Benchmark for Cs2ZnGe3Se8 (P212121)

Volume. Calculations give 33.31 Å³/atom with PBE0, 33.45 Å³/atom with HSE06 hybrid DFT, 29.57 Å³/atom with vdW-DF3-opt2, 30.58 Å³/atom with HSEsol, 31.55 Å³/atom with r2SCAN-L, 29.37 Å³/atom with vdW-DF-cx, 31.7 Å³/atom with r2SCAN0, 34.14 Å³/atom with GGA-PBE, 30.14 Å³/atom with r2SCAN+D3, 30.58 Å³/atom with rVV10, 29.84 Å³/atom with GGA-PBEsol, 31.75 Å³/atom with r2SCAN meta-GGA, 27.57 Å³/atom with DFT-LDA and 28.57 Å³/atom with HSE06+D3. In the lab it is 30.14 Å³/atom (293 K, diffraction).

Band gap. Calculations give 2.52 eV with mTASK, on the r2SCAN+rVV10 structure, 2.47 eV with HSE06 hybrid DFT, 1.11 eV with DFT-LDA, 1.12 eV with vdW-DF3-opt2, 2.30 eV with HSE06+D3, 1.28 eV with PBE+D3, 1.77 eV with r2SCAN meta-GGA, 1.28 eV with GGA-PBEsol, 1.80 eV with HLE17, on the r2SCAN+rVV10 structure, 1.38 eV with GGA-PBE, 1.62 eV with revTPSS, 3.17 eV with PBE0, 1.31 eV with revPBE+D3 and 1.68 eV with SCAN. In the lab it is 2.31 eV (orthorhombic).